Sn₂Zr₃Se₈ in C2/m, #12 by r2SCAN+rVV10 → theoretical least direct gap slope with log volume 5.30 eV, hydrostatic bulk modulus 39.6 GPa
OsRbCl₂F₆ in Pmmn, #59 by r2SCAN+rVV10 → mean spins with what they induce (Os) 3 μB
SnCd₂Tl₃F₉ in P3̄m1, #164 by DFT-r2SCAN → electron mass (in the ab plane) 1.5 m_e, electron mass (along c) 0.87 m_e
InAg₂LiCl₆ in R3, #146 by DFT-HSE06 → theoretical band gap 3.6 eV
Na₅Ca₂Fe₃P₆O₂₄ in P1, #1 by r2SCAN+U → net magnetic moment 0.0 μB/atom
Eu2Pt3CuSi4 in P-4m2 by DFT-r2SCAN → states at Fermi level with spin-orbit coupling 0.80 per eV per atom
K2PdPtO4 in Amm2 by DFT-r2SCAN → electron density of states mass 25 m_e, effective density of conduction states at 300 K 3.1e+21 per cm³, distance to the next conduction band of its spin 0.00 eV, hole mass 12 m_e, hole density of states mass 8.7 m_e, effective density of valence states at 300 K 6.4e+20 per cm³
ThPd₃Rb₂S₆ in Fmmm, #69 by r2SCAN+rVV10 → theoretical least direct gap with spin-orbit coupling 1.44 eV
Ba8Bi4O17 in Cm by DFT-r2SCAN → electrons per atom (filled shells, O 2p) 5.2, band centre from the valence band top (filled shells, O 2p) -2.24 eV
TbI₃O₉ in P2₁/c, #14 by DFT-r2SCAN → formation energy -1.1 eV/atom; vs lab value: TbI3O9 (phase not stated): formation enthalpy = -326 kcal/mol, or -1.09 eV/atom (298 K)
BaCa(HPO4)2 in P21/c by DFT-r2SCAN → electron mass (at 8° from the normal to the ab plane) 0.49 m_e, electron mass (along b) 0.53 m_e, electron mass (at 8° from a) 0.54 m_e
CoRh6Ir in P4/mmm, 193Ir Mössbauer spectrum by DFT-r2SCAN → isomer shift against Ir metal (Ir) 0.82 mm/s
Sm₂NdK₃S₆ in C2/m, #12 by r2SCAN+rVV10 → hole mass (along b) 0.69 m_e, hole mass (along a) 0.69 m_e, hole mass (normal to the ab plane) 3.4 m_e
GaCuFe₂ in I4/mmm, #139 by DFT-r2SCAN → magnetisation 1.22 T, spin polarisation at Fermi level -26 %; vs lab value: GaCuFe2 (F-43m): saturation moment per atom = 0.85 μB (polycrystal, 5 K, SQUID magnetometry at 5 T)
Sn₄Pd₅Ba₂ in Fmmm, #69 by DFT-r2SCAN → mean Bader basin volume (Ba) 28.3 Å³, mean Bader basin volume (Pd) 23.7 Å³, mean Bader basin volume (Sn) 23.8 Å³
CaAu3Zn2 in Cmcm by DFT-r2SCAN → nearest neighbours (Au–Zn) 2.55 Å, nearest neighbours (Ca–Au) 3.17 Å